crystal & space group & case & functional & remark & result & measured \\
\hline
Al2CO (aluminum monoxycarbide) & P-6m2 & P = 9 GPa & PBEsol & without LO-TO splitting & highest zone-center phonon 795 cm⁻¹ & - \\
WMoN2 & P-3m1 & - & TPSS & - & calculated band gap 0.00 eV & - \\
B20 cobalt monosilicide & - & biaxially strained by +1% in the (001) plane & GFN1-xTB (tight binding) & - & volume 11.6 Å³ per atom & - \\
Sn4S5Se3 & Cm & biaxially strained by -2.4% in the (001) plane & PBEsol & doubtful: the gap is so narrow that the bands may be inverted & electron effective mass 0.27 electron masses & - \\
WMo & Cmmm & biaxially strained by -1% in the (100) plane & PET-OMat-S (machine-learned potential) & - & energy relative to the unstrained cell 5.292 meV/atom; mean in-plane stress, positive in tension -5.358 GPa & - \\
Ir7Pt & Cmmm & -1.2% biaxial strain in the (010) plane & PBEsol & - & volume 14.0 Å³ per atom & - \\
α-silicon nitride & - & biaxially strained by +2.4% in the (11-20) plane & PBE & - & lattice constant a 7.922 Å; lattice constant c 5.796 Å; density 3.017 g/cm³; mean distance to the nearest neighbour 1.755 Å; shortest distance from Si to its first shell of neighbours 1.746 Å; longest distance from Si to its first shell of neighbours 1.788 Å & unstrained Si3N4 (α, P31c): a = 7.818, c = 5.591 Å (single crystal, X-ray diffraction), density 3.2 g/cm³ (ceramic, hot pressed) \\
Sn4As & I4/mmm & at the lattice parameters of Bi4As & AM05 & - & calculated band gap 0.00 eV & - \\
tetragonal zirconia & - & P = 6 GPa & PBEsol & - & change in volume -2.926 % & - \\
MnMoGe2 & P21 & - & revPBE & - & density of states within about 0.2 eV of the Fermi level 0.563 states/eV per atom; spin polarisation near the Fermi level 1.01 %; largest spin moment on one atom 2.655 μB & - \\
PbHgSeTe & Pmm2 & - & PBEsol & - & volume 36.7 Å³ per atom & - \\
GeSb2S2Te2 & Cm & - & PET-OMat-S (machine-learned potential) & - & formation energy -0.09 eV per atom & - \\
rutile TiO2 & P42/mnm & - & PBE & - & volume 10.7 Å³ per atom & volume 10.39 Å³/atom (diffraction) \\
FeNbAs2Cl2 & P-6m2 & ↑↓↑↓ spin stacking of (0001) planes & r2SCAN & - & density of states within about 0.4 eV of the Fermi level 0.514 states/eV per atom; largest spin moment on one atom 2.202 μB & - \\
4H-SiC & P63mc & -2.4% biaxial strain in the (0001) plane & PBEsol & - & static dielectric constant 10.4 & unstrained SiC (4H, P63mc): static permittivity 9.66 (300 K) \\
Cd3Zn2S5 & I4/mmm & - & SevenNet-l3i5 (machine-learned potential) & - & formation energy -0.47 eV per atom & - \\
CdIn2Se2Te2 & Aem2 & - & PBE & - & volume 34.0 Å³ per atom & - \\
Cd2SSe & P-4m2 & biaxially strained by +4.5% in the (001) plane & PET-OMat-S (machine-learned potential) & without LO-TO splitting & highest zone-center phonon 223 cm⁻¹ & - \\
W4Se7S & Cm & biaxially strained by -3% in the (001) plane & PBE+D3(BJ) & - & volume 18.6 Å³ per atom & - \\
CsScCl4 & P42/nmc & - & HSE06 & - & calculated band gap 6.22 eV & - \\
B2 FeCo & - & - & PBEsol & - & magnetic moment 2.27 μB per atom & saturation moment per atom 2.5 μB (0 K) \\
SrPbAsI & Pmm2 & - & rev-vdW-DF2 & - & lowest optical phonon at the zone centre (negative if imaginary) -28.16 cm⁻¹ & - \\
LaYTa2O8 & P2 & - & PBE & - & shortest distance from La to its first shell of neighbours 2.402 Å; longest distance from La to its first shell of neighbours 2.679 Å & - \\
CdHgSTe & R3m & - & LDA & - & formation energy -0.31 eV per atom & - \\
CdSnMoO6 & P312 & - & LAK & - & volume 13.1 Å³ per atom & - \\
SnPtS4 & C2/m & - & PET-MAD-S 1.6+D3(BJ) (machine-learned potential) & - & volume 20.9 Å³ per atom & - \\
Al2AsBi & P3m1 & - & PBE0 & - & calculated band gap 0.85 eV & - \\
MnFeCoPt & Pmm2 & - & SCAN & - & magnetic moment 0.20 μB per atom & - \\
Ag4CuNiSn2 & Pm & - & MACE-MPA-0 (machine-learned potential) & - & lowest optical phonon at the zone centre (negative if imaginary) 53.16 cm⁻¹ & - \\
PdAuSn8 & C222 & biaxially strained by -1.5% in the (001) plane & MACE-MPA-0 (machine-learned potential) & - & volume 25.0 Å³ per atom & - \\
L12 lanthanum tristannide & Pm-3m & under uniaxial strain of +2.25% in the [001] direction, other dimensions fixed & PET-MAD-S 1.6 (machine-learned potential) & - & energy relative to the unstrained cell 2.927 meV/atom; uniaxial stress, positive in tension 1.432 GPa & - \\
GeSiO4 & P321 & biaxially strained by -0.8% in the (0001) plane & PBE & - & volume 17.1 Å³ per atom & - \\